Calculated properties

[r²SCAN] ordered Sn₀.₆Ge₀.₄ [Imm2], uniaxial [001] strain of -1.5%, laterally clamped: density of states within about 0.2 eV of the Fermi level = 0.053 states/eV per atom, energy relative to the unstrained cell = 1.911 meV/atom, uniaxial stress, positive in tension = -1.215 GPa
[PET-MAD-S 1.6+D3(BJ) (machine-learned potential)] In₅Ga₃Se₇S [P3m1]: shear modulus (Hill average) = 17.03 GPa, Young's modulus (Hill average) = 43.22 GPa, elastic constant C11 = 79.22 GPa, elastic constant C12 = 25.20 GPa, elastic constant C13 = 11.48 GPa, elastic constant C33 = 42.91 GPa
[PBEsol] Mn₆CN₂ [P3̄1m], under an applied pressure of 10 GPa: lattice constant a = 4.664 Å, lattice constant c = 4.299 Å, density = 7.581 g/cm³, mean distance to the nearest neighbour = 1.892 Å, shortest distance from Mn to its first shell of neighbours = 1.890 Å, longest distance from Mn to its first shell of neighbours = 1.905 Å
[HSE06] Ba₂TlVO₆ [R3̄], in the unit cell of Ba₂TlNbO₆ (remark: doubtful): computed smallest direct gap = 2.113 eV, shear modulus (Hill average) = 47.19 GPa, Young's modulus (Hill average) = 122.7 GPa, elastic constant C11 = 170.1 GPa, elastic constant C12 = 71.49 GPa, elastic constant C13 = 63.85 GPa
[r²SCAN] BaIr [Pnma]: density of states within about 0.2 eV of the Fermi level = 0.406 states/eV per atom, energy relative to the R-3m structure = -7.65 meV/atom
[PBEsol] ordered Zn₀.₇₅Hg₀.₂₅Se [Pmm2]: bulk modulus = 61 GPa
[PBEsol] zincblende HgTe, biaxial ε_∥ = -2%, (110) plane: volume = 33.8 Å³/atom; vs expt.: unstrained HgTe (F-43m): volume 33.50 Å³/atom (diffraction)
[HSE06] L12 MnPt₃ [Pm3̄m]: computed band gap = 0.00 eV
[EAM (force field)] Ti₄Mg₃ [I4/mmm]: elastic constant C44 = 39.83 GPa, Poisson's ratio (Hill average) = 0.344, longitudinal speed of sound in a polycrystal = 5.998 km/s, transverse speed of sound in a polycrystal = 2.923 km/s, elastic Debye temperature = 361.3 K
[r²SCAN] NbHfB₂ [Amm2], in the unit cell of NbMoB₂: mean distance to the nearest neighbour = 2.107 Å, mean distance from the Hf site to its 7 nearest neighbours = 2.411 Å
[HSE06] CaCu₂Al [P6₃/mmc]: computed band gap = 0.00 eV
[SevenNet-l3i5 (machine-learned potential)] Ta4TiAl3 [Fmmm]: energy of formation = -0.22 eV/atom
[EAM (force field)] Pd3Ag2 [P4/mmm], -1% biaxial strain in the (001) plane: energy relative to the unstrained cell = 1.275 meV/atom, mean in-plane stress, positive in tension = -1.371 GPa
[r2SCAN0] monoclinic Cu₂SiS₃ [Cc], under an applied pressure of 10 GPa: volume = 16.0 Å³/atom
[r2SCAN+D3(BJ)] NbPt₃S₃Se₅ [P3m1]: lowest optical phonon at the zone centre (negative if imaginary) = 18.79 cm⁻¹
[PBEsol] CdHg₃Ge₂Si₂P₈ [C2]: density of states within about 0.4 eV of the Fermi level = 0.194 states/eV per atom